First-principles data

compound, space group, case, lab value, functional, remark, result
Ga₃AlP₂Sb₂, "P3m1, #156", +1% strain applied along the [11-20] axis, -, HSE06, -, energy relative to the unstrained structure 0.762 meV per atom; uniaxial stress (tension positive) 1.003 GPa
4H-SiC, "P6₃mc, #186", -, SiC (R3m): volume 10.35 Å³/atom (diffraction), PET-MAD-S 1.6 (machine-learned potential), -, volume per atom 10.4 A^3/atom
HfZrVN₃, "P3m1, #156", -, -, SCAN, not the ground state; doubtful, electronic density of states near the Fermi level (within about 0.2 eV) 0.500 states/eV per atom
AlGa3N2As2, P3m1, -, -, PET-MAD-S 1.6 (machine-learned potential), -, volume per atom 16.6 A^3/atom
Au₂InSnSb₂, "R3m, #160", -, -, HSE06, -, formation energy from the elements -0.04 eV atom⁻¹
ordered Sn₀.₂Ge₀.₂Si₀.₆, "R3m, #160", -, -, PBEsol, -, volume per atom 23.2 A^3/atom
ordered Mg₀.₇₅Zn₀.₂₅O, "Pmmm, #47", -, -, SCAN+rVV10, -, volume per atom 9.3 A^3/atom
CdIn₂S₄, "I-42m, #121", "[001], [100] shear strain component = +1.5%", "unstrained CdIn2S4 (spinel, Fd-3m): band gap 2.28 eV (300 K, indirect, allowed, optical)", HSE06, -, calculated bandgap 2.36 eV
BaSrIn, "F-43m, #216", -, -, HISS, -, lowest zone-center optical phonon frequency (negative if imaginary) 88.34 cm-1
Ba₅Ga, "P4/mmm, #123", -, -, PBEsol, -, formation energy from the elements -0.11 eV atom⁻¹
ordered Ta₀.₅Nb₁.₅Se, "P4mm, #99", (001) plane strained biaxially by +1.5%, -, r²SCAN+D3(BJ), -, lowest zone-center optical phonon frequency (negative if imaginary) 53.74 cm-1
TiAgZnAl, "F-43m, #216", -, -, SevenNet-l3i5 (machine-learned potential), -, lowest zone-center optical phonon frequency (negative if imaginary) 111.3 cm-1
half-Heusler LiZnN, -, -, band gap 1.91 eV (at an unstated temperature), PBEsol0, -, calculated min. direct gap 2.340 eV
Na2SnZrSe2S2, P2/m, -, -, rSCAN, doubtful: it includes the strain energy of another functional's geometry, enthalpy of mixing ΔH_mix from the P2/m end members Na₂SnZrSe₄ and Na₂SnZrS₄ 13.29 meV per atom
LaSO, Cmce, -, "optical gap 2.56 eV (the onset of absorption within the sulphur pairs, at an unstated temperature, by diffuse reflectance, on a powder)", HSE06, -, calculated bandgap 2.50 eV
Ag₂HfCl₆, "P-31m, #162", -, -, vdW-DF2, -, formation energy from the elements -1.49 eV atom⁻¹
ordered Mg₀.₅Zn₀.₅Zr, "P4/mmm, #123", -, -, PBEsol, without LO-TO splitting, highest Γ-point phonon frequency 316 cm-1
MgYSc₂O, "P4/mmm, #123", -, -, MACE-MPA-0 (machine-learned potential), -, volume per atom 19.9 A^3/atom
RuSi, "P2₁/c, #14", -, -, r2SCAN, -, volume per atom 12.9 A^3/atom
Ni₂InF₈, "C2/m, #12", in the unit cell of Pd₂InF₈, -, r²SCAN+rVV10, -, average distance from each atom to its closest neighbor 1.910 Å; mean distance between the nickel site and the 4 closest atoms 1.900 Å
SrCaAu₂Zn, "Imm2, #44", +1% strain applied along the [001] axis, -, r²SCAN+SOC, -, volume per atom 24.4 A^3/atom
K₄Rb₂Au₄BrCl, "I-4m2, #119", -, -, r2SCAN, -, electron effective mass 0.35 m₀
Te₃SeO₈, "C2, #5", -, -, r²SCAN+D3(BJ)-ATM, doubtful: it includes the strain energy of another functional's geometry, enthalpy of mixing ΔH_mix from the P41212 end members TeO₂ and SeO₂ 1.419 meV per atom
Hf₈Pd, "I4/mmm, #139", at 3 gigapascals, -, PBEsol, -, volume per atom 19.8 A^3/atom